Computed values

* ε-Ag3Sn (#59): DFT (PBEsol) cell parameter a 4.787 Å, unit-cell parameter b 5.921 Å, lattice constant c 5.125 Å, volumetric mass density 10.11 g/cc, mean nearest-neighbour (NN) spacing 2.918 Å, shortest interatomic distance 2.910 Å [experimental value: a = 2.99, c = 4.81 Å (on the paper's own axes), density 9.93 g/cm³ (Cu3Ti type (oP8))]
* PtInGa (#216), aluminum incorporated on the gallium sublattice, substitution level 1/8: DFT (PBE) cell parameter a 6.264 Å, average nearest-neighbor distance at the 4-coordinate dopant site 2.682 Å, relative change in volume per atom -0.229 %
* In4Se3S (#156): r²SCAN+D3(BJ) cell parameter a 3.984 Å, lattice constant c 16.79 Å
* InAl2GaO6 (#146): DFT (PBE) cell parameter a 5.066 Å, lattice constant c 13.49 Å
* InAl2As2P (P3m1): r2SCAN meta-GGA cell parameter a 4.070 Å, lattice constant c 9.957 Å
* zinc-blende InSb (#216): DFT (PBEsol) cell parameter a 6.497 Å, volumetric mass density 5.730 g/cc, mean nearest-neighbour (NN) spacing 2.813 Å, shortest interatomic distance 2.813 Å [experimental value: a = 6.479 Å (zincblende), density 5.775 g/cm³ (cubic, 300 K)]
* CdHg2S3 (#156), copper incorporated on the cadmium sublattice, substitution level 1/4: DFT (PBE) cell parameter a 4.185 Å, lattice constant c 10.23 Å, average nearest-neighbor distance at the 4-coordinate dopant site 2.341 Å, relative change in volume per atom -3.305 %
* SnMoSe4 (#187), phosphorus incorporated on the selenium sublattice (next to 3 Mo), substitution level 1/16: rev-vdW-DF2 cell parameter a 3.543 Å, lattice constant c 12.36 Å, average nearest-neighbor distance at the 3-coordinate dopant site 2.465 Å, relative change in volume per atom -2.203 %
* GaAl5Sb6 (#6), tin incorporated on the aluminum sublattice (site 2 of 5), substitution level 1/10: DFT (PBEsol) cell parameter a 7.615 Å, unit-cell parameter b 4.393 Å, lattice constant c 10.71 Å, average nearest-neighbor distance at the 4-coordinate dopant site 2.852 Å, relative change in volume per atom 2.226 %
* W4SSe7 (P3m1), Bi substituting for Se (site 2 of 7), 1 in 21: PBE+D3(BJ) cell parameter a 3.262 Å, lattice constant c 25.77 Å, average nearest-neighbor distance at the 3-coordinate dopant site 2.894 Å, relative change in volume per atom 1.257 %
* MgLu (#187): DFT (PBEsol) cell parameter a 3.280 Å, lattice constant c 5.509 Å, volumetric mass density 6.447 g/cc, mean nearest-neighbour (NN) spacing 3.280 Å, shortest interatomic distance 3.280 Å
* PrZn3Si2 (#191): DFT (PBEsol) cell parameter a 5.366 Å, lattice constant c 4.059 Å, volumetric mass density 6.452 g/cc, mean nearest-neighbour (NN) spacing 2.644 Å, average distance between Pr and its 18 nearest neighbours 3.275 Å
* CuPt-ordered GaAlAs2, antimony incorporated on the arsenic sublattice (next to 1 Al and 3 Ga), substitution level 1/14: DFT (PBEsol) cell parameter a 4.043 Å, lattice constant c 19.81 Å, average nearest-neighbor distance at the 4-coordinate dopant site 2.605 Å, relative change in volume per atom 1.615 %
* Si9Ge3N16 (#1), carbon incorporated on the nitrogen sublattice (site 3 of 16), substitution level 1/16: DFT-LDA cell parameter a 5.727 Å, unit-cell parameter b 7.841 Å, lattice constant c 7.928 Å, average nearest-neighbor distance at the 3-coordinate dopant site 1.820 Å, relative change in volume per atom 1.499 %
* Ge2Si5 (P1): DFT (PBEsol) cell parameter a 3.897 Å, unit-cell parameter b 6.740 Å, lattice constant c 11.68 Å
* IrAl5Cu (#187), gold incorporated on the aluminum sublattice (site 6 of 6), 3.33% Au doping: DFT (PBE) cell parameter a 2.868 Å, lattice constant c 30.10 Å, average nearest-neighbor distance at the 12-coordinate dopant site 2.814 Å, relative change in volume per atom 0.335 %
* Hf3ZrO8 (#121), silicon incorporated on the hafnium sublattice (site 2 of 2), 16.7% Si doping: DFT (PBEsol) cell parameter a 4.994 Å, lattice constant c 10.37 Å, average nearest-neighbor distance at the 4-coordinate dopant site 1.689 Å, relative change in volume per atom -0.824 %
* GeSn2S3Se3 (#8): r²SCAN+rVV10 cell parameter a 19.07 Å, unit-cell parameter b 3.671 Å, lattice constant c 6.063 Å, volumetric mass density 5.033 g/cc, mean nearest-neighbour (NN) spacing 2.548 Å, β angle of the conventional unit cell 90.33 deg
* InGa2As3 (#146), titanium incorporated on the indium sublattice (site 2 of 2), substitution level 1/4: DFT (PBEsol) cell parameter a 7.067 Å, lattice constant c 20.17 Å, average nearest-neighbor distance at the 4-coordinate dopant site 2.476 Å, relative change in volume per atom -0.898 %
* TiSiC2 (#156), boron incorporated on the carbon sublattice (next to 3 Si and 1 Ti), 25% B doping: r2SCAN meta-GGA cell parameter a 3.229 Å, lattice constant c 10.97 Å, average nearest-neighbor distance at the 4-coordinate dopant site 2.096 Å, relative change in volume per atom 5.832 %
* ZrTiSe2S2 (#156), bromine incorporated on the sulfur sublattice (site 3 of 4), substitution level 1/12: PBE+D3(BJ) cell parameter a 3.555 Å, lattice constant c 23.40 Å, average nearest-neighbor distance at the 3-coordinate dopant site 2.787 Å, relative change in volume per atom 1.069 %
* Co3NiSi8 (#221), iron incorporated on the cobalt sublattice, substitution level 1/6: DFT (PBEsol) cell parameter a 5.326 Å, average nearest-neighbor distance at the 8-coordinate dopant site 2.293 Å, relative change in volume per atom 0.204 %
* RuO2 (I41/amd): DFT (PBEsol) cell parameter a 3.809 Å, lattice constant c 9.791 Å, volumetric mass density 6.223 g/cc, mean nearest-neighbour (NN) spacing 1.961 Å, shortest interatomic distance 1.961 Å [experimental value: RuO2 (tetragonal, P42/mnm): density 6970 kg/m³ (298 K)]
* CuO (#131): DFT-LDA cell parameter a 2.860 Å, lattice constant c 5.057 Å
* HfZrCrN3 (P3m1), Mo substituting for Cr, 1 in 6: DFT (PBE) cell parameter a 3.191 Å, lattice constant c 7.460 Å, average nearest-neighbor distance at the 6-coordinate dopant site 2.211 Å, relative change in volume per atom 0.974 %
* Ba2OI2 (#72): DFT-LDA cell parameter a 7.241 Å, unit-cell parameter b 13.72 Å, lattice constant c 6.651 Å [experimental value: a = 7.492, b = 13.909, c = 6.747 Å (re-indexed published powder X-ray pattern, on the paper's own axes)]
* TiSi (#65): DFT (PBE) cell parameter a 3.642 Å, unit-cell parameter b 4.227 Å, lattice constant c 3.802 Å, volumetric mass density 4.309 g/cc, mean nearest-neighbour (NN) spacing 2.632 Å, shortest interatomic distance 2.632 Å [experimental value: TiSi (orthorhombic, Pnma): density 4.34 g/cm³ (printed as specific gravity)]
* Sn3GeO8 (Cmmm), Sb substituting for Sn (site 1 of 2), 1 in 6: DFT (PBEsol) cell parameter a 6.660 Å, unit-cell parameter b 6.656 Å, lattice constant c 6.320 Å, average nearest-neighbor distance at the 6-coordinate dopant site 2.053 Å, relative change in volume per atom 1.649 %
* Hf2CuAl3 (#166): DFT (PBE) cell parameter a 5.273 Å, lattice constant c 12.47 Å
* In3AlN4 (#156), oxygen incorporated on the nitrogen sublattice (site 4 of 4), substitution level 1/16: DFT-LDA cell parameter a 3.391 Å, lattice constant c 11.14 Å, average nearest-neighbor distance at the 4-coordinate dopant site 2.161 Å, relative change in volume per atom 0.613 %
* In3GaAs4 (#160), phosphorus incorporated on the arsenic sublattice (site 4 of 4), substitution level 1/16: r2SCAN meta-GGA cell parameter a 4.236 Å, lattice constant c 41.52 Å, average nearest-neighbor distance at the 4-coordinate dopant site 2.516 Å, relative change in volume per atom -0.688 %
* bcc Ta: r2SCAN meta-GGA cell parameter a 3.309 Å [experimental value: a = 3.298 Å (bcc, 298 K, X-ray diffraction)]